Simulation summary

GaAl<sub>4</sub>Sb<sub>5</sub> (R3m, no. 160) by DFT-HSE06 => calculated minimum vertical gap between the valence and conduction bands 1.34 eV, calculated E<sub>g</sub> (with SOC) 1.11 eV, crystal density 4.46 g/cm3, decomposition energy ΔE<sub>d</sub> (compound minus competing phases) 1 meV/atom; vs experiment: Al0.8Ga0.2Sb (alloy, F-43m): band gap = 1.49 eV (300 K, cast ingot, p-type 8.6e17 to 2.8e18 cm-3, optical)
Mg<sub>3</sub>ZnS<sub>4</sub> (I-42m, no. 121) by DFT-HSE06 => calculated minimum vertical gap between the valence and conduction bands 4.20 eV
MgHgSeS (P3m1, no. 156) by r²SCAN+rVV10 => calculated minimum vertical gap between the valence and conduction bands 0.79 eV
CdPo (F-43m, no. 216) by DFT-HSE06 => calculated minimum vertical gap between the valence and conduction bands 0.18 eV
Cd<sub>2</sub>As<sub>3</sub>I (C2/c, no. 15) by DFT-HSE06 => calculated minimum vertical gap between the valence and conduction bands 1.84 eV
InAl<sub>2</sub>P<sub>3</sub> (Cc, no. 9) by r²SCANh => calculated minimum vertical gap between the valence and conduction bands 2.61 eV, calculated E<sub>g</sub> (with SOC) 2.40 eV, crystal density 3.30 g/cm3, decomposition energy ΔE<sub>d</sub> (compound minus competing phases) 4 meV/atom
BaCu2S2 (Pnma) by DFT-HSE06 => calculated minimum vertical gap between the valence and conduction bands 2.14 eV, crystal density 5.58 g/cm3, decomposition energy ΔE<sub>d</sub> (compound minus competing phases) -20 meV/atom; vs experiment: band gap = 2.3 eV (α)
melilite-type Y<sub>2</sub>Be<sub>2</sub>GeO<sub>7</sub> by DFT-HSE06 => calculated minimum vertical gap between the valence and conduction bands 6.44 eV
Ca<sub>2</sub>PI (R-3m, no. 166) by DFT-HSE06 => calculated minimum vertical gap between the valence and conduction bands 2.74 eV
Nd<sub>4</sub>B<sub>4</sub>O<sub>11</sub>F<sub>2</sub> (C2/c, no. 15) by DFT-HSE06 (remark: 4f levels left out) => calculated minimum vertical gap between the valence and conduction bands 7.01 eV, calculated E<sub>g</sub> (with SOC) 6.87 eV
IrGeAs (Pmn21) by DFT-r2SCAN => calculated minimum vertical gap between the valence and conduction bands 0.55 eV
AgCuCdSiTe<sub>4</sub> (I-4, no. 82) by DFT-HSE06 => calculated minimum vertical gap between the valence and conduction bands 1.12 eV
Sr5Ag2O8 (I4/mmm) by DFT-HSE06 => calculated minimum vertical gap between the valence and conduction bands 2.34 eV
PbMnO(BO<sub>3</sub>) (Pnma, no. 62) by DFT-HSE06 => calculated minimum vertical gap between the valence and conduction bands 2.61 eV
Ca3Al2N4 (C2/c) by DFT-HSE06 => calculated minimum vertical gap between the valence and conduction bands 3.76 eV, crystal density 3.21 g/cm3, decomposition energy ΔE<sub>d</sub> (compound minus competing phases) 5 meV/atom; vs experiment: Ca3Al2N4 (monoclinic, second polymorph): density = 3.166 g/cm³ (single crystal, calculated from X-ray cell)
Ag<sub>3</sub>SnTe<sub>3</sub> (R-3, no. 148) by DFT-r2SCAN => calculated minimum vertical gap between the valence and conduction bands 0.70 eV
CdAlBiTe (R3m) by DFT-HSE06 => calculated minimum vertical gap between the valence and conduction bands 0.56 eV
In<sub>2</sub>TiF<sub>6</sub> (P-3m1, no. 164) by HSE06+D3 => calculated minimum vertical gap between the valence and conduction bands 1.49 eV, crystal density 3.76 g/cm3, decomposition energy ΔE<sub>d</sub> (compound minus competing phases) 57 meV/atom
Cs2ZnSnTe4 (I-42m) by DFT-HSE06 => calculated minimum vertical gap between the valence and conduction bands 2.08 eV
Sr4CaO5 (C2/m) by r²SCAN0 => calculated minimum vertical gap between the valence and conduction bands 6.05 eV, crystal density 4.80 g/cm3, decomposition energy ΔE<sub>d</sub> (compound minus competing phases) 19 meV/atom
MgHgTe<sub>2</sub> (I-42d, no. 122) by DFT-HSE06 => calculated minimum vertical gap between the valence and conduction bands 1.63 eV, calculated E<sub>g</sub> (with SOC) 1.35 eV
Nd<sub>3</sub>TaO<sub>7</sub> (Cmcm, no. 63) by DFT-HSE06 (remark: 4f levels left out) => calculated minimum vertical gap between the valence and conduction bands 5.07 eV
HgZn<sub>2</sub>Se<sub>3</sub> (Imm2, no. 44) by DFT-HSE06 => calculated minimum vertical gap between the valence and conduction bands 1.31 eV
Sn2As2Te5 (P-3m1) by DFT-HSE06 => calculated minimum vertical gap between the valence and conduction bands 0.30 eV
Y<sub>3</sub>Sb<sub>5</sub>O<sub>12</sub> (I-43m, no. 217) by DFT-HSE06 => calculated minimum vertical gap between the valence and conduction bands 4.31 eV, calculated E<sub>g</sub> (with SOC) 4.28 eV, crystal density 5.66 g/cm3, decomposition energy ΔE<sub>d</sub> (compound minus competing phases) -38 meV/atom
beta-TeO<sub>3</sub> by DFT-HSE06 => calculated minimum vertical gap between the valence and conduction bands 3.11 eV
Li2MgGeO4 (Pmn21) by r²SCANh => calculated minimum vertical gap between the valence and conduction bands 5.69 eV, calculated E<sub>g</sub> (with SOC) 5.69 eV, crystal density 3.41 g/cm3, decomposition energy ΔE<sub>d</sub> (compound minus competing phases) -14 meV/atom; vs experiment: band gap = 5.47 eV (orthorhombic Pmn2_1, powder, 300 K, diffuse reflectance spectroscopy)
InSnO<sub>3</sub> (P-31m, no. 162) by DFT-HSE06 => calculated minimum vertical gap between the valence and conduction bands 2.50 eV, calculated E<sub>g</sub> (with SOC) 2.38 eV
TlFeF<sub>6</sub> (R-3, no. 148) by DFT-HSE06 => calculated minimum vertical gap between the valence and conduction bands 4.41 eV, calculated E<sub>g</sub> (with SOC) 4.39 eV
La<sub>7</sub>Ta<sub>3</sub>W<sub>4</sub>O<sub>30</sub> (P-1, no. 2) by DFT-HSE06 => calculated minimum vertical gap between the valence and conduction bands 5.03 eV, crystal density 7.82 g/cm3, decomposition energy ΔE<sub>d</sub> (compound minus competing phases) 1 meV/atom
Sn<sub>3</sub>GeO<sub>5</sub> (P2<sub>1</sub>, no. 4) by r²SCANh => calculated minimum vertical gap between the valence and conduction bands 2.72 eV, calculated E<sub>g</sub> (with SOC) 2.38 eV, crystal density 5.72 g/cm3, decomposition energy ΔE<sub>d</sub> (compound minus competing phases) 103 meV/atom
Ba<sub>4</sub>PtO<sub>6</sub> (R-3c, no. 167) by DFT-HSE06 => calculated minimum vertical gap between the valence and conduction bands 3.54 eV